DFT results

MoTeSe in Pmn21 by DFT (r2SCAN) => E_form -0.25 eV per atom
Fe6PtPd in Fm-3m by EAM (force field) => mean atomic volume 12.3 Å³/atom
Sr4PbSnS6 in C2/m by DFT (PBEsol) => 50th-percentile optical transition energy 4.432 eV
Li2NaTa3O9 in P-3m1 by TASK => calculated direct gap E_g,dir 3.538 eV
D019 Fe3Ge, -3.6% (0001) biaxial strain, out-of-plane dimension fixed by DFT (PBEsol) => total magnetic moment per atom 1.28 μ_B/atom [experiment: Fe3Ge (P63/mmc): net moment 1.64 μB/atom (give or take 0.09, at 5 K, by vibrating-sample magnetometry, on a polycrystal)]
SrPtAg4 in P-6m2 by SevenNet-l3i5 (machine-learned potential) (remark: without LO-TO splitting) => highest Γ-point phonon frequency 181 cm-1
CaAgAsS4 in I-4 by DFT (r2SCAN) => E_form -0.71 eV per atom
Hg3Zn5S6Se2 in P3m1, under biaxial strain of -0.8% in the (0001) plane by DFT (r2SCAN) => total energy per atom referenced to zero strain 1.043 meV per atom, direction-averaged in-plane stress σ_ip (positive for tension) -0.891 GPa
Pd2CuAl in Fm-3m by hybrid DFT (HSE06) (remark: doubtful: it includes the strain energy of another functional's geometry) => E_form -0.77 eV per atom
URh2Si2 in Fmmm by DFT (r2SCAN) => total magnetic moment per atom 0.00 μ_B/atom
AgSeO3 in P21/m, fixed AgTeO3 cell by B1WC => calculated direct gap E_g,dir 1.623 eV
pentaniobium trisilicide (Nb5Si3) in I4/mcm, at a pressure of 8 GPa by hybrid DFT (HSE06) => electronic DOS in a window of about ±0.4 eV centered on the Fermi energy 0.316 states/eV per atom
MoFeB2 in Pnma by DFT (PBEsol) => mean atomic volume 9.1 Å³/atom
CoRu2Sb in Fm-3m by optB88-vdW+SOC => electronic DOS in a window of about ±0.2 eV centered on the Fermi energy 1.057 states/eV per atom, largest local magnetic moment (spin contribution) 1.609 Bohr magnetons, largest single-atom μ_orb (magnitude) 0.131 Bohr magnetons
Zr2TaMn3 in P4/mmm, +0.8% uniaxial strain along [001] by optPBE-vdW (remark: doubtful) => degree of spin polarisation around E_F -37.14 %, total energy per atom referenced to zero strain -2.094 meV per atom, σ_uniaxial (tensile > 0) 2.058 GPa
YRuPO in P4/nmm, under biaxial strain of -0.5% in the (001) plane by HISS => calculated energy gap 0.00 eV